Ca2MoAgO6 (C2/m, No. 12) / MACE-MPA-0 (machine-learned potential) (remark: without LO-TO splitting) / highest zone-center phonon frequency 720 cm-1
Sr4MgZnSb4 (Cm, No. 8), -1.5% (001) biaxial strain / evGW0@r²SCAN / computed smallest direct gap 1.548 eV
WTiSe3Te (P-3m1, No. 164) / SevenNet-l3i5 (machine-learned potential) (remark: doubtful: it includes the strain energy of another functional's geometry) / formation energy -0.68 eV/atom
Bi2SbAsS6Se2 (P1, No. 1) / PBEsol / formation energy -0.07 eV/atom
Ti2Co2SiGe (Pm), Pm order with 42% unlike pairs / HSE06 (remark: doubtful: it includes the strain energy of another functional's geometry) / formation energy -0.56 eV/atom
MnSe2 (P-3m1, No. 164) / rev-vdW-DF2 / volume 19.9 Å³/atom; vs observed: MnSe2 (Pa-3): volume 22.02 Å³/atom (diffraction)
HfZr2S2Te4 (Cm, No. 8), -2.4% (001) biaxial strain / SG4 / density of states within about 0.2 eV of the Fermi level 0.275 states/eV per atom
Li3AgLu4Te8 (P-3m1) / optPBE-vdW / volume 28.2 Å³/atom